Simulation summary

formula & symmetry & case & experiment & theory & remark & result \\
\hline
Mo & Fm-3m & - & Mo (Im-3m): volume 15.58 Å³/atom (diffraction) & PW91 & - & volume 16.0 Å³/atom \\
Se2 Ta1 Te2 W1 & P3m1 & - & - & rev-vdW-DF2 & - & ρ 9.083 g cm⁻³; average nearest-neighbor distance ⟨d$_{NN}$⟩ 2.658 angstrom; lattice parameter a 3.487 angstrom; c-axis lattice parameter 27.01 angstrom; mean Ta-site bond distance (CN = 6) 2.654 angstrom \\
Ge1 Mo1 Si3 W1 & Cm & - & - & PET-MAD-S 1.6 (machine-learned potential) & - & lowest q = 0 optical phonon frequency ν$_{opt}$ (minus sign if imaginary) 157.9 cm^-1 \\
Hf1 Si1 Te1 & P4/nmm & - & a = 3.67, c = 9.73 Å (diffraction), density 8.47 g/cm³ (calculated from lattice parameters) & PBE+D3(BJ) & - & lattice parameter a 3.651 angstrom; c-axis lattice parameter 9.324 angstrom; ρ 8.927 g cm⁻³; average nearest-neighbor distance ⟨d$_{NN}$⟩ 2.748 angstrom \\
vacancy-ordered double perovskite Cs$_2$PtI$_6$ & - & - & - & PBE & doubtful & hole eff. mass (directional harmonic avg.) 0.915 m_0 \\
Ni1 Pt1 Si2 & Pm & strained +1.5% in shear between [100] and [010] & - & r2SCAN & - & calculated band gap 0.00 eV \\
Ge2 W1 & I4/mmm & +0.75% strain applied along the [001] axis & - & r2SCAN & - & D(E) averaged from about 0.2 eV below to about 0.2 eV above E$_F$ 0.237 states/eV per atom; Fermi velocity averaged over the Fermi surface 4.763 10⁵ m/s \\
body-centered cubic V & - & - & bulk modulus 161.9 GPa (bcc) & PBE & - & bulk modulus B 183 GPa \\
Al9 Be1 Cr3 & P6$_3$/mmc & - & - & PBE & - & formation energy -0.15 eV/atom \\
As1 Ga4 P2 Sb1 & Cm & strained +1.5% in shear between [100] and [010] & - & PBE & - & average nearest-neighbor distance ⟨d$_{NN}$⟩ 2.434 angstrom; minimum first-shell distance around As 2.440 angstrom; longest As–X distance (X = first-shell neighbor) 2.512 angstrom \\
Lu1 O4 Ta1 & P-4m2 & - & - & WC & - & calculated band gap 2.08 eV \\
Fe1 Ge1 O3 & C2/c & - & - & PBE & - & calculated band gap 0.00 eV \\